DFT results

According to DFT-HSE06, Nb2SrO6 (P-31m) has a ΔH_f of -3.02 eV per atom.
At the DFT-PBEsol level, V2CuO6 (P-1) shows a computed VBM–CBM gap of 0.53 eV.
According to PET-OMat-S (machine-learned potential), Ag5Se2Cl (C2/m) (+2.4% biaxial strain in the (001) plane) has a mean atomic volume of 22.4 Å³/atom.
According to DFT-r2SCAN, Sc3N (R-3c) (-0.5% biaxial strain in the (10-10) plane) has a unit cell dimension c of 15.64 Å, a theoretical density of 3.412 g/cm3, a mean nearest-neighbor separation of 2.244 Å, a minimum distance from N to its nearest neighbors of 2.241 Å, a maximum first-shell bond length around nitrogen of 2.253 Å and an out-of-plane strain normal to (10-10) of 0.369 %.
Experimentally, GaCo2V (Fm-3m) has a volume of 12.08 Å³/atom (diffraction). According to DFT-r2SCAN, GaCo2V (Fm-3m) has a mean atomic volume of 11.7 Å³/atom.
At the HSE06+D3 level, Sb4As2TeS3 (Cm) (-0.8% uniaxial strain along [010]) shows a lattice parameter a of 11.04 Å, a b-axis length of 3.965 Å, a unit cell dimension c of 12.77 Å, a theoretical density of 5.564 g/cm3, a mean nearest-neighbor separation of 2.501 Å and a minimum distance from Sb to its nearest neighbors of 2.417 Å.
According to optPBE-vdW, AsCl5 (P2_1/c) has a hole conductivity effective mass (directional harmonic mean) of 3.572 mₑ.
At the B3PW91 level, TiLi2K2Se4 (C222) shows a computed VBM–CBM gap of 3.18 eV.
At the HLE17 level, K2Sb2TeSe3 (P1) shows an electron band mass of 0.48 mₑ.
At the LAK level, CuNaKRbF6 (F-43m) shows a net magnetization of 0.20 Bohr magnetons per atom.
At the DFT-PBEsol level, AuNi3O (Pm-3m) shows a ν_H of 0.381, an aggregate compressional wave velocity V_P of 4.923 km s⁻¹, a polycrystalline shear wave velocity of 2.159 km s⁻¹ and a Debye temperature from elastic constants of 325.5 K.
At the DFT-r2SCAN level, Sn2Cu4AgNi5 (Cm) shows a lattice parameter a of 14.03 Å, a b-axis length of 4.302 Å, a unit cell dimension c of 5.584 Å, a theoretical density of 9.572 g/cm3, a mean nearest-neighbor separation of 2.526 Å and a conventional-cell β of 113.2 °.